Simulation summary

formula	symmetry	system	functional	remark	result	measured
anatase TiO₂	I4₁/amd, tetragonal	-	PBEsol	-	calculated E_gap 2.05 eV	band gap = 3.3 eV (anatase)
MgAgAs-type LuNiSb	-	neutral Lu vacancy, 24-atom supercell	r2SCAN	-	average nearest-neighbor outward relaxation at the defect site -0.018 Å; maximum host-atom displacement 0.056 Å	-
KNbS2	P63/mmc	(11-20) surface, 5.1 Å film	PBE	-	calculated E_gap 0.00 eV	-
WMo₂TaN₄	P6̄m2, hexagonal	neutral antisite W on the Mo sublattice, 32-atom supercell	optB88-vdW	-	density of states within about 0.4 eV of the Fermi energy 0.328 states/eV per atom	-
As4SeS5	Cm	-	HSE06+D3(BJ)	doubtful: it includes the strain energy of another functional's geometry	mixing enthalpy with respect to C2/m As₂Se₃ and C2/m As₂S₃ 0.360 meV atom⁻¹	-
GaAl₃PAs₃	R3m, rhombohedral	In at the Ga position, sublattice concentration 1/4	LDA	-	calculated widest band gap in the vicinity of the Fermi level 1.115 eV; calculated energy separation between the highest filled and lowest empty states 1.115 eV	-
(100)-oriented anatase-type ZrO₂ surface	I4₁/amd, tetragonal	10.1 Å thick film	PBE	-	calculated minimum vertical band gap 3.958 eV	bulk ZrO2 (monoclinic, P21/c): smallest direct gap = 5.3 eV (electron energy loss spectroscopy)
Sc2O3	C2/m	(100) surface, 16.9 Å film	HSE06	-	ionization potential (IP) 7.55 eV	-
Bi₂Sb₄Se₆Te₃	C2/m, monoclinic	freestanding sheet, 1L	LDA	-	cleaving energy 0.30 J/m2	-
Pd₃BiSbSe₂	C2/m, monoclinic	-	PET-OMAD-S (machine-learned potential)	-	ΔE_f -0.39 eV/atom	-
(110)-oriented PdAu surface	Pm3̄m, cubic	11.4 Å thick film	PBE	-	surface formation energy 1.13 J/m2	-
(112̄0)-oriented ordered CdS₀.₇₅Se₀.₂₅ surface	P3m1, trigonal	10.6 Å thick film	HSE06@PBE	-	calculated minimum vertical band gap 2.336 eV	-
ordered GaSe₀.₅S₀.₅	R3m, rhombohedral	freestanding sheet, 2 layers thick	MACE-MPA-0+D3(BJ) (machine-learned potential)	-	cleaving energy 0.33 J/m2	-
HfSSe	-	sheet	PBE	-	electron affinity (EA) 5.13 eV	-
(110)-oriented β1-NiZn surface	-	5.8 Å thick film	PBE	-	work function 4.50 eV	-
NiClBr	R3m, rhombohedral	freestanding sheet, 1L	PBE+D2	doubtful: it includes the strain energy of another functional's geometry	ΔE_f -0.54 eV/atom	-
(112̄0)-oriented PdInSn₂ surface	P3̄m1, trigonal	8.9 Å thick film	PBEsol	-	surface formation energy 0.70 J/m2	-
(101)-oriented Cu₂TlSe₂ surface	I4/mmm, tetragonal	11.0 Å thick film	PBEsol	-	work function 5.22 eV	-
(100)-oriented ordered PbS₀.₇₅Te₀.₂₅ surface	C2/m, monoclinic	7.1 Å thick film	PBE	-	mean nearest-neighbor separation 2.775 Å; extent of the slab's atomic coordinates along the surface normal 6.436 Å; minimum interatomic distance 2.550 Å	-
Ge₉Sn₂Si	Cm, monoclinic	-	LDA	-	mass density 5.361 g/cm³; mean nearest-neighbor separation 2.439 Å; a 7.039 Å; lattice parameter b 12.20 Å; unit-cell parameter c 7.034 Å; ∠(a, c) of the conventional cell 109.5 deg	-
Sn5Sb	Cm	-	MACE-MPA-0 (machine-learned potential)	-	modulus of rigidity (Hill average) 13.30 GPa; Young's modulus E in the Hill approximation 36.45 GPa	-
AlSnN₂H	P6̄m2, hexagonal	neutral H vacancy, 30-atom supercell	rSCAN	doubtful: the moment doesn't fit the electron count, so bands are partly filled on this k-mesh	calculated widest band gap in the vicinity of the Fermi level 0.682 eV; calculated energy separation between the highest filled and lowest empty states 0.000 eV	-
InAl2P3	-	(010) film, about 12 Å thick ({110} on the underlying cubic axes), with N for the outermost P	HSE06@PBE	-	electron affinity (EA) 4.17 eV	-
cubic Laves phase LaAl2	Fd-3m	-	PBE	-	density of states within about 0.4 eV of the Fermi energy 0.594 states/eV per atom	-